Computed values

compound & space group & case & theory & remark & result & expt. \\
\hline
cesium copper iodide (CsCu$_2$I$_3$) & Cmcm & neutral I vacancy defect (4-fold site), supercell size: 24 atoms & DFT-PBE & - & total spin magnetic moment of the cell 0.966 μ_B; maximum atom-resolved spin moment 0.074 μ_B & - \\
Al2O3 & R-3 & Sn substituting for Al (site 1 of 3), 1 in 16 & DFT-PBE & doubtful: it includes the strain energy of another functional's geometry & energy of substitution 7.3 eV & - \\
AlN & Fm-3m & (001) surface, 6.1 Å film & DFT-HSE06 & - & electron affinity 1.4 eV & AlN (P63mc): electron affinity = 1.9 eV \\
Ru-Ti compound RuTi & Pm$\bar{3}$m & - & DFT-r2SCAN & doubtful: it includes the strain energy of another functional's geometry & formation energy per atom -0.8 eV per atom & formation enthalpy = -154 kJ/mol (by calorimetry) \\
α-Bi$_2$SeO$_5$ & - & - & PBE+D3(BJ) & - & calculated largest gap near E$_F$ 2.845 eV; calculated energy separation between the highest filled and lowest empty states 2.845 eV & - \\
α-alane (aluminum trihydride) & - & (11$\bar{2}$0)-oriented surface, d$_{slab}$ = 6.7 Å & DFT-PBE & - & calculated electronic band gap 2.3 eV & bulk AlH3 (R-3c): optical gap = 3.72 eV (powder, UV-vis diffuse reflectance absorption edge) \\
ZrO2 & Pca21 & (100) surface, 5.3 Å film & HSE06@PBE & - & calculated electronic band gap 5.6 eV & bulk ZrO2 (phase not stated): band gap = 5.8 eV (indirect) \\
tin niobium vanadium sulfide (SnNbVS$_6$) & Cm & free-standing 2D crystal, 1 layer thick & DFT-PBE & - & electronic density of states near the Fermi level (within about 0.2 eV) 0.380 states/eV per atom; spin polarisation of the electronic states near the Fermi level 25.65 %; maximum atom-resolved spin moment 1.310 μ_B & - \\
BiSbSeTe$_2$ & P2$_1$/m & free-standing 2D crystal, 1 layer thick & HSEsol & - & calculated min. direct gap 1.429 eV & - \\
barium iron arsenide (BaFe$_2$As$_2$) & - & slab cut parallel to the (101) plane, t ≈ 8 Å, outermost As atoms replaced with Bi & DFT-PBE & doubtful: the cells may be in different spin or electronic states, so their differences needn't come from the stated change & magnetic moment 1.0 Bohr magnetons per atom & - \\
HfSSe & - & free-standing 2D crystal & PW91 & - & ionisation energy 5.9 eV & - \\
Fe-Co-Ni compound FeCoNi & Imm2 & (100)-oriented surface, d$_{slab}$ = 3.7 Å & DFT-PBE & - & E$_{vac}$ − E$_F$ 4.3 eV & - \\
SnSi$_2$CGe$_2$ & Cm & Bi incorporated on the Sn sublattice (next to 2 C), 25% Bi doping & DFT-PBEsol & - & electronic density of states near the Fermi level (within about 0.4 eV) 0.231 states/eV per atom & - \\
(110)-oriented AgPAsI surface & Pmm2 & d$_{slab}$ = 8.2 Å & DFT (LDA) & doubtful & electronic density of states near the Fermi level (within about 0.2 eV) 0.168 states/eV per atom & - \\
scandium indium gallium oxide (Sc$_2$InGaO$_6$) & R3 & Ge incorporated on the Ga sublattice, sublattice concentration 1/4 & DFT-PBEsol & - & cell length a 5.314 angstrom; unit-cell edge length c 14.05 angstrom; mean distance between the dopant and its 6 nearest neighbours 2.059 angstrom; per-atom volume change ΔV/V$_0$ 0.861 % & - \\
tin difluoride (SnF$_2$) & P4$_1$2$_1$2 & - & DFT-PBE & - & cell length a 5.287 angstrom; unit-cell edge length c 8.584 angstrom; density 4.338 g cm⁻³; mean nearest-neighbor separation 2.120 angstrom; mean interatomic distance between tin and its 4 nearest neighbouring atoms 2.243 angstrom & SnF2 (C2/c): density = 4.85 g/cm³ (293 K) \\
TiSn3O8 & P3m1 & - & MACE-MPA-0 (machine-learned potential) & doubtful: the cell and its end members may not have kept one structure & ΔE$_{mix}$ vs. P63/mmc TiO$_2$ and P63/mmc SnO$_2$ -23.70 meV per atom & - \\
Mg$_2$CdPI$_2$Cl & P4/mmm & - & DFT-PBE & - & cell length a 5.684 angstrom; unit-cell edge length c 5.849 angstrom & - \\
TaSiC2 & R3m & (11-20) surface, 6.4 Å film & optB88-vdW & - & electron affinity 4.3 eV & - \\
NbSiAs & P4/nmm & (100) surface, 5.2 Å film & DFT (LDA) & - & E$_{vac}$ − E$_F$ 4.8 eV & - \\
NbCo3 & P63/mmc & (0001) surface, 6.2 Å film & rSCAN & - & calculated electronic band gap 0.0 eV & - \\
SnSi$_3$O$_8$ & Cmmm & neutral O vacancy defect (next to 3 Si), supercell size: 24 atoms & DFT-r2SCAN & - & mean outward NN displacement Δr around the defect 0.000 angstrom; maximum atomic displacement in the host lattice 0.141 angstrom & - \\
niobium hemicarbide (Nb$_2$C) & P$\bar{3}$m1 & - & DFT-PBEsol & - & formation energy per atom -0.6 eV per atom & Nb2C (phase not stated): formation enthalpy = -190 kJ/mol, or -0.65641 eV/atom (298 K) \\
Ta-Al compound TaAl & R$\bar{3}$m & - & DFT-PBE & - & cell length a 2.922 angstrom; unit-cell edge length c 14.08 angstrom; density 9.950 g cm⁻³; mean nearest-neighbor separation 2.890 angstrom; smallest interatomic separation 2.890 angstrom & - \\